[GGA-PBEsol] In8P7As in Fmm2, under biaxial strain of +2% in the (001) plane, other dimensions fixed: strain energy = 8.824 meV atom⁻¹, direction-averaged in-plane stress σ_ip (positive for tension) = 2.628 GPa
[r²SCAN] barium zirconium lead oxide (Ba2ZrPbO6) in P4/mmm, uniaxially strained by +1% along [001]: V/N = 15.4 Å³/atom
[GGA-PBE] molybdenum platinum silicide (MoPt2Si3) in Pmc2_1, [001] axis strained by -2.25%, remaining dimensions unchanged: ⟨d_NN⟩ = 2.440 Å, min. Si–1NN distance = 2.389 Å, maximum first-shell Si–neighbour separation r_max = 2.687 Å
[r²SCAN0] BaSnO3 in Pm-3m, at 8 GPa: computed direct gap E_g,dir = 4.871 eV; vs experimental value: BaSnO3 (cubic perovskite, Pm-3m) at ambient pressure: smallest direct gap 3.57 eV (single crystal, 300 K, STEM-EELS)